Computed values

trigonal GaIn2N3 (#164) / HSE06@PBE / theoretical bandgap 1.44 eV
rhombohedral elemental antimony / PBE+SOC (remark: doubtful) / density of electronic states g(E) within roughly 0.2 eV on either side of the Fermi level 0.057 states/eV per atom
TiNbC (P3m1) / revPBE / formation enthalpy -0.59 eV per atom
AlB2P2As (I-4m2) / DFT-PBEsol / average volume per atom 15.0 Å³/atom
cubic Na2O (sodium monoxide) (#225), at 7.5 GPa / DFT-PBEsol (remark: without LO-TO splitting) / highest-frequency Γ mode without LO–TO splitting 358 cm⁻¹
tetragonal N3VZr2 (#139) / MACE-MPA-0 (machine-learned potential) (remark: not the ground state) / lowest q = 0 optical phonon frequency ν_opt (minus sign if imaginary) 112.9 cm⁻¹
rhombohedral perovskite potassium metaniobate, at 6 GPa / HSE06@PBE / theoretical min. direct gap 4.559 eV
B1 scandium monosulphide, at 8 GPa / DFT (r2SCAN) / resistivity ρ at 300 K 22.2 micro-ohm cm [expt.: ScS (Fm-3m) at ambient pressure: resistivity 20 μΩ cm (300 K)]